rev-vdW-DF2 gives CdI2-type manganese iodide (remark: not the ground state) a net magnetic moment μ of 1.67 μ_B/atom.
GGA-PBEsol gives Heusler ZrCo2Sn(110) surface (4.4 Å thick film) a net magnetic moment μ of 0.00 μ_B/atom.
GGA-PBEsol gives FeIrAl2(110) surface (space group #225) (4.1 Å thick film) a net magnetic moment μ of 0.58 μ_B/atom.
r²SCAN predicts that FeGa(110) surface (space group #221) (6.1 Å thick film) has a net magnetic moment μ of 1.35 μ_B/atom.
MS2 gives a 2D sheet of CdCl2-type cobalt(II) chloride (3-layer-thick film) a net magnetic moment μ of 1.00 μ_B/atom.
GGA-PBEsol gives ScTiBiAlO6 (space group #146) a net magnetic moment μ of 0.06 μ_B/atom.
When MnSb (P63/mmc) is measured, the saturation moment per atom is 1.75 μB. GGA-PBE gives manganese antimonide (space group #194) a net magnetic moment μ of 1.54 μ_B/atom.
GGA-PBEsol predicts that Ti4CrMoN6 (space group C2/m) has a net magnetic moment μ of 0.18 μ_B/atom.
LDA (VWN) predicts that a sheet of TiVTe4 (space group P2/m) (1 layer) has a net magnetic moment μ of 0.16 μ_B/atom.
LDA gives CrCS(100) surface (space group #31) (5.8 Å thick film) (remark: doubtful: the cells may differ in a second way, such as a distortion that only some of them made, so their differences needn't come from the stated change) a net magnetic moment μ of 0.32 μ_B/atom.
revPBE predicts that TiRuO4(010) surface (space group #65) (10.0 Å thick film) has a net magnetic moment μ of 0.24 μ_B/atom.
RPBE gives a (100)-oriented film of IrCo2Ni (~10 Å thick ({100} of the parent tetragonal lattice), outermost Co replaced by Pt) a net magnetic moment μ of 1.04 μ_B/atom.
GGA-PBEsol gives LaGdPt2Bi2 (space group #115) a net magnetic moment μ of 1.17 μ_B/atom.
GGA-PBEsol predicts that MnPdTe2 (space group #164) has a net magnetic moment μ of 0.87 μ_B/atom.
mBJ predicts that Pb2Bi2Fe2ZrTiO12 (space group #5) (remark: not the ground state) has a net magnetic moment μ of 0.50 μ_B/atom.
WC gives a (001)-oriented film of iron (film thickness ~7 Å) a net magnetic moment μ of 2.60 μ_B/atom.
LDA predicts that CsMn2P2(101) surface (space group #139) (7.4 Å thick film) has a net magnetic moment μ of 0.97 μ_B/atom.
GGA-PBE gives a 2D sheet of CaNiPI (space group #160) (3-layer-thick film) a net magnetic moment μ of 0.12 μ_B/atom.
LDA predicts that LaMn2Si2(101) surface (space group #139) (11.1 Å thick film) has a net magnetic moment μ of 0.89 μ_B/atom.
LDA predicts that L10-ordered MnGa has a net magnetic moment μ of 1.29 μ_B/atom.
r2SCAN+D3(BJ) predicts that Cs2MoTlF6 (space group #225) has a net magnetic moment μ of 0.30 μ_B/atom.
LDA gives MnFe (space group #221) a net magnetic moment μ of 1.44 μ_B/atom.
WC gives TiVO4 (space group #63) a net magnetic moment μ of 0.15 μ_B/atom.
GGA-PBE predicts that CoCu(11-20) surface (space group #187) (6.1 Å thick film) has a net magnetic moment μ of 0.85 μ_B/atom.